Simulation summary

[DFT-PBEsol] Rh10ScZr [C2/m], -1.5% uniaxial strain along [100]: calculated band gap = 0.00 eV
[DFT-PBEsol] NiCoLaP2 [I-4m2]: volume = 15.5 Å³ per atom
[DFT-PBEsol] TiV2MoO6 [R3]: volume = 9.9 Å³ per atom
[AM05] InSr3O [Pm-3m], +2% biaxial strain in the (001) plane: volume = 28.0 Å³ per atom
[DFT-r2SCAN] PbZn3SeTe3 [Pmm2], on the lattice of PbCd3SeTe3: static dielectric constant = 15.1
[PET-MAD-S 1.6 (machine-learned potential)] KSbTe2 [C2/c] (remark: without LO-TO splitting): highest zone-center phonon = 165 cm⁻¹
[DFT-r2SCAN] magnesium acetylide (MgC2) [C2/m]: density = 2.208 g/cm³, mean distance to the nearest neighbour = 1.570 Å, lattice constant a = 6.569 Å, lattice constant b = 3.436 Å, lattice constant c = 6.686 Å, β of the conventional cell = 105.6 °; vs measured: MgC2 (tetragonal, ThC2 type): density 2.07 g/cm³ (X-ray)
[rev-vdW-DF2] magnesium iodide (MgI2) [R-3m]: volume = 34.3 Å³ per atom; vs measured: MgI2 (P-3m1): volume 34.18 Å³/atom (150 K, diffraction)
[DFT (LDA)] Ga2CdZnZr8 [P422]: density of states within about 0.4 eV of the Fermi level = 1.034 states/eV per atom
[DFT-r2SCAN] Ru2Zn3Y [Cmmm]: formation energy = -0.25 eV per atom
[SOGGA] TiNbSi [Fmmm]: calculated band gap = 0.00 eV
[LDA (VWN)] LaCuO3 [R-3c]: calculated band gap = 0.00 eV